According to r2SCAN, tetragonal calcium carbide ([110] axis strained uniaxially by -3%) has a mean strain normal to the load axis of 0.388 %.

According to PBEsol, Hf4Si3GeS4 [I-42m] has a GH of 100.2 GPa, an E_Hill of 244.8 GPa, a highest Gamma-point phonon wavenumber of the calculated cell of 404.7 cm⁻¹, a HfSiS–HfGeS mixing energy (P4/nmm endmembers as reference) of 2.185 meV atom⁻¹, a Poisson's ratio from the Hill-averaged bulk and shear moduli of 0.222 and a longitudinal wave velocity of the polycrystalline aggregate of 5.752 km s⁻¹.

According to PBEsol, MoSiC2 [R3m] has a product of resistivity and electron mean free path, averaged over directions of 18.79 10⁻¹⁶ Ω m², a bulk resistivity × MFP, basal plane of 14.95 10⁻¹⁶ Ω m², a c-axis resistivity–mean free path product of 38.65 10⁻¹⁶ Ω m², a Poisson's ratio from the Hill-averaged bulk and shear moduli of 0.307, a longitudinal wave velocity of the polycrystalline aggregate of 8.150 km s⁻¹ and a speed of sound (shear waves, polycrystal) of 4.302 km s⁻¹.

According to MACE-MPA-0+D3(BJ) (machine-learned potential), K3AuO [Pm-3m] (-1.5% biaxial strain in the (001) plane, other dimensions held) has an energy relative to the unstrained structure of 2.549 meV atom⁻¹ and an average of the two in-plane principal stresses (tension taken as positive) of -1.028 GPa.

According to LDA, Y2ScGaN4 [R-3m] has an average electron effective mass of 0.30 mₑ.

At the PBEsol level, potassium calcium fluoride fluoroperovskite [Pm-3m] (remark: without LO-TO splitting) shows a highest Γ-point phonon frequency of 429 cm⁻¹.

According to revPBE, TaAl2B6 [R-3m] has a DOS within ~0.4 eV of EF of 0.150 states/eV per atom.

At the PET-OMAD-S (machine-learned potential) level, BeTiSi [P6_3/mmc] (remark: without LO-TO splitting) shows a highest Γ-point phonon frequency of 688 cm⁻¹.

According to LDA, rock-salt CaS [Fm-3m] has an atomic volume of 21.7 Å³ per atom. In experiments on it, the volume is 23.03 Å³/atom (diffraction).

According to MACE-MPA-0 (machine-learned potential), B2 ScPt [Pm-3m] has an atomic volume of 17.9 Å³ per atom. Measurements on it find a volume of 17.45 Å³/atom (diffraction).

At the PBEsol level, SbBN2 [P-4m2] shows an atomic volume of 10.3 Å³ per atom.

According to PBEsol, W [Im-3m] (-3% biaxial strain in the (001) plane, other dimensions held) has a bulk resistivity at room temperature of 4.2 micro-ohm cm. Experimentally, unstrained W (Im-3m) has a resistivity of 5.5 μΩ cm (293 K).

At the LDA level, YGa2 [P6/mmm] (at the lattice parameters of YSi2) (remark: without LO-TO splitting) shows a highest Γ-point phonon frequency of 317 cm⁻¹.

At the PBEsol level, CsCl-type InRh shows a DOS within ~0.2 eV of EF of 0.564 states/eV per atom, an average Fermi velocity of 4.045 10⁵ m/s, a directionally averaged bare plasma frequency of 4.991 eV and a product of resistivity and electron mean free path, averaged over directions of 11.87 10⁻¹⁶ Ω m².

At the r2SCAN level, calcite-type scandium borate (at 4.5 GPa) shows a theoretical smallest direct gap of 4.920 eV.

According to r²SCAN+D3(BJ)-ATM, TaGaN2 [P3m1] has a bulk resistivity × MFP, basal plane of 16.59 10⁻¹⁶ Ω m² and a c-axis resistivity–mean free path product of 9.746 10⁻¹⁶ Ω m².